DFT results

Cl6 Mn1 Na2 (R3, no. 146) / r²SCAN+U / atomic volume: 24.1 Å^3/atom
lutetium tantalate (P4/nbm, no. 125) / r²SCANh / atomic volume: 11.6 Å^3/atom [expt.: LuTaO4 (P2/c): volume = 11.92 Å³/atom (diffraction)]
As1 La1 O6 Pd1 (P312, no. 149) / r²SCAN+rVV10 / atomic volume: 12.7 Å^3/atom
Fe1 Ni2 Ti1 (P6_3/mmc, no. 194) / r2SCAN meta-GGA / atomic volume: 11.8 Å^3/atom
antimony telluride (P2_1/m, no. 11) / r²SCAN+D4 / atomic volume: 31.5 Å^3/atom [expt.: Sb2Te3 (R-3m): volume = 31.24 Å³/atom (diffraction)]
F1 Ga1 O4 S1 (P1, no. 1) / r²SCAN+rVV10 / atomic volume: 12.1 Å^3/atom
Cr1 Cu2 O5 (I4_1/a, no. 88) / r²SCAN+U / atomic volume: 11.4 Å^3/atom
In1 Na5 S4 (P2_12_12, no. 18) / r²SCAN+rVV10 / atomic volume: 23.9 Å^3/atom